{"compound": "Sn2TiO4", "space_group": "P42/mbc", "measured": "band gap = 1.5 eV (powder, surface photovoltage spectroscopy)", "method": "HSEsol", "calculated widest gap near the Fermi level [eV]": 1.987, "calculated gap between filled and empty levels [eV]": 1.987}
{"compound": "SiP2", "system": "Se substituting for P (site 2 of 4) in a sheet, site fraction 1/32", "method": "HSE06 hybrid DFT", "calculated widest gap near the Fermi level [eV]": 1.957, "calculated gap between filled and empty levels [eV]": 0.000}
{"compound": "Bi3SbO7", "space_group": "P-1", "system": "Cd substituting for Bi (6-fold site), site fraction 1/12", "measured": "undoped Bi3SbO7 (P-1): band gap = 2.71 eV (powder, UV-vis diffuse reflectance)", "method": "r2SCAN meta-GGA", "calculated widest gap near the Fermi level [eV]": 2.429, "calculated gap between filled and empty levels [eV]": 0.312}
{"compound": "InPS2Se2", "space_group": "P1", "system": "Bi substituting for S (site 1 of 2), 1 in 12", "method": "DFT-LDA", "remark": "doubtful", "calculated widest gap near the Fermi level [eV]": 0.723}
{"compound": "In2Si2O7", "space_group": "C2/m", "system": "Pt substituting for In, 1 in 6", "method": "DSH", "calculated widest gap near the Fermi level [eV]": 5.055, "calculated gap between filled and empty levels [eV]": 5.055, "net spin moment of the cell [μB]": 1, "largest spin moment on one atom [μB]": 0.666}
{"compound": "ordered PbS0.5Se0.25Te0.25", "space_group": "Pm", "system": "neutral missing Se atom, 32 atoms per supercell", "method": "DD-RSH-CAM", "remark": "doubtful", "calculated widest gap near the Fermi level [eV]": 0.390, "calculated gap between filled and empty levels [eV]": 0.390}
{"compound": "Cu2ZnSiSe2Te2", "space_group": "C2", "system": "B substituting for Si, site fraction 1/4", "method": "MS-B86bl", "calculated widest gap near the Fermi level [eV]": 0.711, "calculated gap between filled and empty levels [eV]": 0.000}
{"compound": "Mg2Pb5S5Se2", "space_group": "Cm", "system": "neutral Se-on-S antisite (site 4 of 5), 42 atoms per supercell", "method": "HSE06 hybrid DFT", "calculated widest gap near the Fermi level [eV]": 0.583, "calculated gap between filled and empty levels [eV]": 0.583}